First-principles data

ZrTe2 in P-3m1, +1% biaxial strain in the (0001) plane by DFT-LDA → volume 28.9 Å^3/atom
CoPdZn3 in P4/mmm by DFT (PBE) → volume 13.5 Å^3/atom
beta-titanium(III) bromide, +1.2% biaxial strain parallel to (0001) by DFT-LDA → volume 24.9 Å^3/atom; vs experimental value: unstrained TiBr3 (R-3): volume 28.21 Å³/atom (diffraction)
KY3S3TeSe in P-6 by SevenNet-0 (machine-learned potential) → volume 41.9 Å^3/atom
ordered Al$_{0.5}$Ga$_{0.5}$P in P$\bar{4}$m2, no. 115 by DFT (PBE) → volume 20.9 Å^3/atom
Nd$_2$Cr$_{15}$Ga$_2$ in R$\bar{3}$m, no. 166 by DFT (PBE) → volume 14.2 Å^3/atom
Ni4Si3Ge in Pm, -3.6% biaxial strain in the (010) plane by DFT (PBE) → volume 12.3 Å^3/atom
Cr2Br5 in C2/c by DFT (PBE) → volume 27.7 Å^3/atom
rock-salt rubidium iodide in Fm$\bar{3}$m, no. 225 by r2SCAN meta-GGA → volume 50.7 Å^3/atom; vs experimental value: volume 49.21 Å³/atom (diffraction)
ordered Cd$_{0.5}$Zn$_{0.5}$S in P$\bar{4}$m2, no. 115 by DFT (PBE) → volume 22.9 Å^3/atom
Ba$_2$SrZr$_3$O$_9$ in Cmmm, no. 65 by rigid-ion Morse (force field) → volume 14.6 Å^3/atom
Sn$_2$HfS$_6$ in P$\bar{3}$m1, no. 164, -1% biaxial strain parallel to (0001) by PBE+D3(BJ) → volume 21.9 Å^3/atom
ordered Zr$_{0.5}$Ti$_{0.5}$Si$_2$ in C2/m, no. 12 by PET-MAD-S 1.6 (machine-learned potential) → volume 15.5 Å^3/atom
ordered Hf$_{0.25}$Zr$_{0.75}$Se$_2$ in P$\bar{4}$m2, no. 115 by PW91 → volume 24.1 Å^3/atom
NbMnCoAl in F$\bar{4}$3m, no. 216, -1.5% biaxial strain parallel to (001) by PW91 → volume 12.9 Å^3/atom
tetragonal strontium titanium oxide in I4/mcm, no. 140 by DFT (PBE) → volume 12.2 Å^3/atom; vs experimental value: volume 11.84 Å³/atom (diffraction)
InGaAsSb in Cm by r²SCAN+rVV10 → volume 28.3 Å^3/atom
rubidium nickel trichloride in P6$_3$/mmc, no. 194, under uniaxial strain of +2% in the [0001] direction by r2SCAN meta-GGA → volume 25.1 Å^3/atom; vs experimental value: unstrained RbNiCl3 (P63/mmc): volume 24.74 Å³/atom (diffraction)
TaVN$_2$ in P3m1, no. 156 by DFT (PBEsol) → volume 11.2 Å^3/atom
ordered ZnS$_{0.5}$Se$_{0.5}$ in P$\bar{4}$m2, no. 115 by r2SCAN meta-GGA → volume 21.0 Å^3/atom
magnesium germanium nitride in R3m, no. 160, -2% biaxial strain parallel to (0001) by LAK → volume 11.7 Å^3/atom
rhombohedral elemental bismuth in R$\bar{3}$m, no. 166 by DFT (PBE) → volume 36.8 Å^3/atom; vs experimental value: volume 35.38 Å³/atom (diffraction)
Fe$_3$Co$_2$Ni in P4/mmm, no. 123, -3% biaxial strain parallel to (001) by MEAM (force field) → volume 11.6 Å^3/atom
Ga2AsSb in Pmc21, +1% uniaxial strain along [100] by DFT (PBE) → volume 26.9 Å^3/atom